First-principles data

PBEsol gives Sc3Al2N5(100) surface (space group C2/m) (13.2 Å film) a computed electronic band gap of 0.91 eV.
LDA predicts that a sheet of WSSe (space group Cm) (3 layers) has a computed electronic band gap of 1.03 eV. As measured, WSSe (P3m1) has an optical gap of 1.84 eV (film, 1 layer, photoluminescence band centre).
HSE06@PBE gives Mg2ZnO3(001) surface (space group Immm) (18.1 Å film) a computed electronic band gap of 3.11 eV.
PBEsol predicts that c-boron arsenide(110) surface (16.9 Å film) has a computed electronic band gap of 0.21 eV. As measured, BAs (cubic, F-43m) has a band gap of 2.1 eV (single crystal, (110) face, approximate, interior of cleaved surface, p-type, possible tip-induced band bending, scanning tunnelling spectroscopy).
WC gives a (001)-oriented surface of TiO2 (titania) (space group Pnma) (4.5 Å film) a computed electronic band gap of 2.19 eV. Experimentally, bulk TiO2 (phase not stated) has a band gap of 3.2 eV.
LAK gives a (100)-oriented surface of stishovite (silicon dioxide) (space group P4_2/mnm) (12.6 Å film) a computed electronic band gap of 5.62 eV. Measurements on bulk SiO2 (P42/mnm) find an optical gap of 8.75 eV (single crystal, 290 K, optical absorption threshold).
HSE03 gives thortveitite-type yttrium pyrosilicate a computed electronic band gap of 6.39 eV.
PBEsol predicts that VWGe2Si2(110) surface (space group P4/mmm) (4.6 Å film) has a computed electronic band gap of 0.00 eV.
PBE0@PBE predicts that the (11-20) surface of Al2AsSb (space group R3m) (6.3 Å film) has a computed electronic band gap of 1.23 eV.
PBEsol gives BeAlGaO4 (space group P2_1/m) a computed electronic band gap of 3.26 eV.
HSE06@PBE predicts that a freestanding sheet of W3S5Se (space group Cm) (1 layer) has a computed electronic band gap of 2.37 eV.
GW (G₀W₀@PBE) predicts that Li2ClF (space group P4/mmm) has a computed electronic band gap of 9.74 eV.
PBE+D3(BJ) predicts that TaNbN2Br2 (space group P3m1) has a computed electronic band gap of 0.00 eV.
GLLB-SC gives wurtzite cadmium telluride(10-10) surface (12.1 Å film) a computed electronic band gap of 2.14 eV. In experiments on CdTe (wurtzite, P63mc), the band gap is 1.53 eV (nanostructure, micro-photoluminescence).
PBEsol predicts that Ga3AlN3P(010) surface (space group Cm) (5.0 Å film) has a computed electronic band gap of 1.35 eV.
r²SCAN predicts that Co2CuAl(001) surface (space group C2/c) (4.1 Å film) has a computed electronic band gap of 0.00 eV.
rev-vdW-DF2 predicts that Ti2CSe2 (space group I4/mmm) has a computed electronic band gap of 0.00 eV.
r²SCAN gives the (001) surface of AgCu2Sn (space group Cmcm) (6.6 Å film) a computed electronic band gap of 0.00 eV.
HSE06@PBE predicts that a freestanding sheet of orthorhombic tin monoselenide (space group Pnma) (4 layers) has a computed electronic band gap of 1.11 eV. Experiment gives SnSe (alpha phase monolayer, staggered black-phosphorus type, Pnma) a band gap of 2.12 eV (monolayer, film, 4.2 K, scanning tunneling spectroscopy).
PBE0@PBE predicts that the (100) surface of CaCdF4 (space group Pmmn) (7.8 Å film) has a computed electronic band gap of 6.68 eV.
HSE06 gives the (110) surface of galena (PbS) (space group Fm-3m) (8.3 Å film) a computed electronic band gap of 1.96 eV. Measurements on bulk PbS (Fm-3m) find a band gap of 0.39 eV (300 K).
HSE06 predicts that NaPb2LaTi4O12 (space group P-42m) has a computed electronic band gap of 2.93 eV.
HSE06@PBE gives InGa2N3(100) surface (space group Cmc2_1) (15.0 Å film) a computed electronic band gap of 2.09 eV.
PBE+D4 gives AlInP2 (space group P-4m2) a computed electronic band gap of 1.61 eV. As measured, Al0.5In0.5P (alloy, F-43m) has a smallest direct gap of 2.61 eV (film, 6e+17 carriers per cm³, p-type cladding layer in laser structure, photoreflectance).
PBE+D3(BJ) gives Cd4TeSSe2 (space group Cm) a computed electronic band gap of 0.34 eV.
PBE gives a freestanding sheet of PtAsBr (space group P3m1) (2 layers) a computed electronic band gap of 0.61 eV.
LDA predicts that NbVO5(010) surface (space group Cm) (9.3 Å film) has a computed electronic band gap of 1.58 eV.
HSE06@PBE predicts that Au2O3 (auric oxide) (space group Fdd2) has a computed electronic band gap of 2.42 eV.
PBE+D3 gives a thin (110)-oriented layer of InP (indium(III) phosphide) (about 8 Å thick, with Sb for the outermost P) a computed electronic band gap of 0.52 eV.
HSE06@PBE predicts that w-boron nitride(11-20) surface (7.7 Å film) has a computed electronic band gap of 5.45 eV. As measured, bulk BN (hexagonal, P63/mmc) has a band gap of 5.8 eV (298 K).
HSE06 gives a freestanding sheet of Sb2Te3 (antimony(III) telluride) (space group R-3m) (3 layers) a computed electronic band gap of 0.41 eV. Measurements on bulk Sb2Te3 (R-3m) find a band gap of 0.28 eV.
PBE predicts that Al2NP(100) surface (space group P-4m2) (5.3 Å film) has a computed electronic band gap of 0.23 eV.